G0W0@r2SCAN, plus r2SCAN's shift by spin-orbit coupling run on spinel Ga2ZnO4, geometry optimized with r2SCAN finished: calculated band gap = 4.98 eV
r²SCAN run on Sc2Cu2Sr3O5S2 (I4/mmm) finished: volume = 15.3 Å³/atom; vs lab value: volume = 15.42 Å³/atom (diffraction)
QSGW with the vertex run on B1 SrSe, after r2SCAN+rVV10 structural relaxation finished: calculated band gap = 4.13 eV; vs lab value: band gap = 3.81 eV (NaCl type, single crystal, 2 K, indirect, X conduction band to Gamma valence band)
r2SCAN+D4 run on TbB4 (P4/mbm) finished: elastic constant C33 = 466 GPa, elastic constant C44 = 122 GPa, elastic constant C66 = 144 GPa
r2SCANh run on rock-salt NaCl (Fm-3m) finished: volume = 22.0 Å³/atom; vs lab value: volume = 22.42 Å³/atom (295 K, diffraction)
vdW-DF2 run on MnP-type CoP finished: net moment = 0.14 μB/atom
vdW-DF-cx run on A15 Nb3Ge (Pm-3n) finished: net moment = 0.00 μB/atom
B3LYP run on wurtzite GaN (P63mc) finished: calculated least direct gap = 3.39 eV; vs lab value: band gap = 3.4 eV (wurtzite, at Γ)
vdW-DF3-opt2 run on Ba4Ru3O10 (Cmce) finished: elastic constant C33 = 166 GPa, elastic constant C44 = 49.3 GPa, elastic constant C66 = 43.5 GPa
an optimally tuned hybrid with spin-orbit coupling run on scheelite WSrO4 (I41/a), geometry optimized with r2SCAN finished: calculated least direct gap = 7.07 eV
HISS run on Pb2Nb2O15Se4 (C2/c), geometry optimized with r2SCAN finished: calculated least direct gap = 4.37 eV
r2SCANh run on ZnSb2O6 (P42/mnm) finished: calculated band gap = 2.71 eV; vs lab value: band gap = 3.31 eV (single crystal, 295 K, UV-vis absorption edge)
r2SCAN0 run on Si2ON2 (Cmc21) finished: calculated least direct gap = 7.68 eV
r²SCAN run on Zn2CaP2 (P-3m1) finished: energy of formation = -0.85 eV/atom
optB86b-vdW run on Mn2SrAs2 (P-3m1) finished: spin moment of Mn = 3.48 μB; vs lab value: ordered moment = 3.6 μB (trigonal CaAl2Si2-type, for Mn, neutron diffraction)
LDA run on Ga3Sc5 (P63/mcm) finished: energy of formation = -0.55 eV/atom; vs lab value: formation enthalpy = -475.2 kJ/mol (powder, 298 K, direct synthesis calorimetry)
PBEsol run on MoOCl2 (C2/m) finished: lattice constant a = 13.692 Å, lattice constant b = 3.753 Å, lattice constant c = 6.463 Å, cell angle β = 105.12 degrees; vs lab value: a = 12.721, b = 3.755, c = 6.524 Å (monoclinic NbOCl2-type layered, on the paper's own axes)
LDA run on C15 NbCr2 (Fd-3m) finished: volume = 13.2 Å³/atom; vs lab value: volume = 14.13 Å³/atom (diffraction)
revPBE+D3 run on zircon-type ScPO4 (I41/amd) finished: volume = 10.5 Å³/atom; vs lab value: volume = 10.50 Å³/atom (diffraction)
PBE+D3 run on alpha-quartz-type GaAsO4 (P3121) finished: lattice constant a = 5.003 Å, lattice constant c = 11.533 Å; vs lab value: a = 4.997, c = 11.386 Å (experimental value quoted from Cambon et al.)
B3LYP run on AlO2H (Pmn21) finished: isotropic shear modulus = 124 GPa, isotropic Young's modulus = 286 GPa, isotropic Poisson's ratio = 0.158, elastic constant C11 = 426 GPa, elastic constant C12 = 73.7 GPa, elastic constant C13 = 113 GPa; vs lab value: shear modulus = 145.2 GPa (single crystal, Brillouin scattering)
optB88-vdW run on CdCeCsSe3 (Cmcm) finished: volume = 33.1 Å³/atom; vs lab value: volume = 32.91 Å³/atom (153 K, diffraction)
PET-OMATPES (a learned potential that was trained on r2SCAN), at its own relaxed structure and not DFT's run on GdSi (Pnma) finished: energy of formation = -0.85 eV/atom
SCAN run on α-WCl6 finished: calculated band gap = 1.92 eV
HSE06 run on InHg7S6Cl5 (P-1) finished: volume = 27.4 Å³/atom; vs lab value: volume = 25.02 Å³/atom (293 K, diffraction)
HSE06+D3 run on Heusler AlZrNi2 finished: net moment = 0.22 μB/atom
rev-vdW-DF2 run on Re3B (Cmcm) finished: volume = 12.4 Å³/atom; vs lab value: volume = 12.21 Å³/atom (diffraction)
r2SCAN+D3 run on delafossite CrCuO2 finished: elastic constant C33 = 512 GPa, elastic constant C44 = 31.1 GPa, elastic constant C66 = 76.8 GPa; vs lab value: C33 = 470 GPa (experimental value quoted from Aktas et al.)
LDA run on K2Mn(SO4)2·2H2O (P-1) finished: energy of formation = -1.74 eV/atom; vs lab value: K2Mn(SO4)2(H2O)2 (phase not stated): formation enthalpy = -1.697 eV/atom (298 K)
r²SCAN run on FeB-type PtY finished: energy of formation = -1.35 eV/atom; vs lab value: formation enthalpy = -208 kJ/mol (powder, direct synthesis calorimetry at 1473 K)
r2SCAN+rVV10 run on cubic Laves phase Al2Y finished: energy of formation = -0.59 eV/atom; vs lab value: formation enthalpy = -151 kJ/mol (298 K)
optB86b-vdW run on chalcopyrite SnZnAs2 finished: lattice constant a = 5.883 Å, lattice constant c = 11.824 Å; vs lab value: a = 5.851, c = 11.704 Å (chalcopyrite, 298 K)